Calculated properties

Crystal	Space group	System	Theory	Remark	Result	measured
Ta2WS6	Cm, No. 8	two-dimensional (2D) nanosheet, 1-layer slab	PBE+D3(BJ)	-	mean distance to the nearest neighbour 2.433 Å; height between the outermost atoms 3.129 Å; lattice constant a 5.660 Å	-
B1 ZrN	-	(001) face, 20.5 Å thick film	optB88-vdW	doubtful: it includes the strain energy of another functional's geometry	surface energy 1.75 J/m²	-
InGa3Al2N6	P3m1, No. 156	neutral Li interstitial, 36-atom supercell, referenced to the pure elements	PBE+D4	doubtful: it includes the strain energy of another functional's geometry	defect formation energy 1.54 eV	-
B31 RhGe	-	-	DFT (PBE)	-	energy of formation -0.54 eV per atom	formation enthalpy -110 kJ/mol (by direct synthesis calorimetry)
antifluorite Li2Te	-	(111) face, 11.3 Å thick film	DFT (PBE)	-	calculated smallest direct gap 3.078 eV	-
ScInSi2O7	C2, No. 5	-	r2SCAN meta-GGA	doubtful: it includes the strain energy of another functional's geometry	energy of formation -3.00 eV per atom	-
MoVS2Se2	P3m1, No. 156	neutral vacant Se site (next to 3 V), 24-atom supercell, referenced to the pure elements	SevenNet-0 (machine-learned potential)	doubtful: it includes the strain energy of another functional's geometry	defect formation energy 1.30 eV	-
Co4SiGe3	R3	Sb substituting for Si, 1 in 4	DFT (PBE)	-	lattice constant a 6.555 Å; lattice constant c 8.008 Å; mean distance from the doped site to its 13 nearest neighbours 2.731 Å; change in volume per atom 2.679 %	-
rhombohedral GeSe	R3m, No. 160	-	PET-OMAD-S (machine-learned potential)	-	bulk modulus 40 GPa	GeSe (Pnma): bulk modulus 37.9 GPa
MgZnGe2O6	R3, No. 146	-	SevenNet-0 (machine-learned potential)	-	elastic constant C44 43.13 GPa; highest zone-centre vibration of the computed cell 663.1 cm⁻¹; Poisson's ratio (Hill average) 0.323; longitudinal speed of sound in a polycrystal 6.843 km/s; transverse speed of sound in a polycrystal 3.501 km/s; elastic Debye temperature 538.0 K	-
zincblende CuCl	-	(110) face, 9.6 Å thick film	DFT (PBE)	doubtful: the cells may differ in a second way, such as a distortion that only some of them made, so their differences needn't come from the stated change	calculated smallest direct gap 1.126 eV	bulk CuCl (F-43m): band gap 3.4 eV (0 K)
Bi2Sb2Se3Te3	Cm, No. 8	-	WC	-	mean electron mass 0.13 electron masses	-
ordered CdS0.6Se0.4	R3m, No. 160	Sb replacing Se (site 1 of 2), 12.5% Sb doping	r2SCAN meta-GGA	doubtful: the moment doesn't fit the electron count, so bands are partly filled on this k-mesh	net spin moment of the cell 0.778 μB; largest spin moment on one atom 0.195 μB	-
ZrPtS2Se2	-	I substituting for S (next to 1 Pt and 2 Zr) in a sheet, 25% I	LAK	doubtful	ionization potential 5.52 eV	-
cubic BaSnO3	Pm-3m, No. 221	-	PET-OMAD-S+D3(BJ) (machine-learned potential)	-	bulk modulus 158 GPa	bulk modulus 146 GPa (cubic, ceramic)
VSnS4	C2/m, No. 12	two-dimensional (2D) nanosheet, number of layers: 2	r2SCAN+rVV10	-	calculated band gap 0.00 eV	-